Simulation summary

Within rev-vdW-DF2, In$_3$Ga$_5$Se$_5$S$_3$ (space group #156) is found to have an atomic volume of 25 Å^3/atom.
Within HSE06, Sr$_2$PtCu (space group #194) ((0001) biaxial strain, ε = +3%) is found to have an atomic volume of 34 Å^3/atom.
Within MACE-MPA-0 (machine-learned potential), ScRuZn$_5$ (space group #123) (remark: doubtful: it relaxed to a cell whose proportions differ from the given one's by over 8%) is found to have an atomic volume of 17 Å^3/atom.
Within MEAM (force field), fct CoPt ((001) biaxial strain, ε = +4.5%) is found to have an atomic volume of 14 Å^3/atom. Measurements on unstrained CoPt (P4/mmm) find a volume of 13.34 Å³/atom (diffraction).
Sc2GeTe (space group P3m1) was studied in r²SCAN, where its atomic volume equals 24 Å^3/atom.
Pd$_2$CdIn$_5$ (space group #38) (at p = 2 GPa) was studied in r²SCAN, where its atomic volume equals 21 Å^3/atom.
γ′-Cu$_3$Al was studied in PBEsol, where its atomic volume equals 12 Å^3/atom.
Mg$_2$SbAs$_3$ (space group #36) was studied in MACE-MPA-0 (machine-learned potential), where its atomic volume equals 29 Å^3/atom.
Ag$_2$CuIn$_2$ (space group #107) was studied in r²SCAN+rVV10, where its atomic volume equals 18 Å^3/atom.
Within PET-MAD-S 1.6 (machine-learned potential), CdAlCl$_5$ (space group #71) is found to have an atomic volume of 25 Å^3/atom.
Within rVV10, Zr$_2$SnS$_4$Te$_2$ (space group #8) is found to have an atomic volume of 28 Å^3/atom.
Within GFN1-xTB (tight binding), Pb$_5$Hg$_2$Se$_2$Te$_5$ (space group #160) is found to have an atomic volume of 28 Å^3/atom.
V2CrRuN4 (space group P3m1) was studied in PBEsol, where its atomic volume equals 9 Å^3/atom.
Within PBEsol, RuAl$_2$ (space group #139) ([110] axis strained uniaxially by -1%) is found to have an atomic volume of 14 Å^3/atom.
Within HSE06+D3, rhombohedral S (space group R-3) (-2.25% biaxial strain in the (11-20) plane) is found to have an atomic volume of 25 Å^3/atom. In experiments on unstrained S (R-3), the volume is 23.56 Å³/atom (183 K, diffraction).
Within PBEsol, Pt$_7$In (space group #225) is found to have an atomic volume of 15 Å^3/atom.
Within PBEsol, Pb$_4$S$_3$Te (space group #65) is found to have an atomic volume of 28 Å^3/atom.
Within optB88-vdW, Al$_2$PoTe$_2$ (space group #44) is found to have an atomic volume of 34 Å^3/atom.
Within HSEsol, Pd$_4$Ag$_5$ (space group #71) is found to have an atomic volume of 16 Å^3/atom.
Ba$_4$Sb$_2$S (space group #139) was studied in r²SCAN, where its atomic volume equals 44 Å^3/atom.
Within PET-OMat-S (machine-learned potential), CoAuIn (space group Imma) is found to have an atomic volume of 19 Å^3/atom.
Ba$_3$Gd$_2$Se$_6$ (space group #139) was studied in PBEsol, where its atomic volume equals 33 Å^3/atom.
Within AM05, Ca$_2$Au$_4$GaGe$_3$ (space group #115) (at p = 8 GPa) is found to have an atomic volume of 19 Å^3/atom.
Within EAM (force field), FeCo$_2$NiPd (space group #2) (P$\bar{1}$-ordered, unlike-pair fraction 60%) is found to have an atomic volume of 12 Å^3/atom.
Within r²SCAN+rVV10, CO2 (space group P42/mnm) (remark: doubtful) is found to have an atomic volume of 13 Å^3/atom. Experiment gives CO2 (Pa-3) a volume of 14.82 Å³/atom (150 K, diffraction).
TlPbGeO$_3$F (space group #187) (at p = 5 GPa) was studied in TM, where its atomic volume equals 18 Å^3/atom.
Within PBEsol, SrZrNi$_2$Sb$_2$ (space group #160) is found to have an atomic volume of 22 Å^3/atom.
Within r²SCAN, Li$_6$TaBiO$_8$ (space group #42) ([010] axis strained uniaxially by -2%) is found to have an atomic volume of 10 Å^3/atom.
Within MACE-MPA-0 (machine-learned potential), Mg4CdSnS6 (space group P2/m) is found to have an atomic volume of 20 Å^3/atom.
Within PBEsol, Sc$_2$SSe$_2$ (space group #12) is found to have an atomic volume of 22 Å^3/atom.
C26H12F2N2O4 (space group P21/c) (at 1 GPa) was studied in r²SCAN+D3(BJ)-ATM (remark: doubtful: the cell isn't fully relaxed), where its atomic volume equals 9 Å^3/atom. When C26H12F2N2O4 (P21/c) at ambient pressure is measured, the volume is 10.64 Å³/atom (295 K, diffraction).
In$_3$Al$_2$N$_4$Sb (space group #160) (at p = 3 GPa) was studied in PBEsol, where its atomic volume equals 16 Å^3/atom.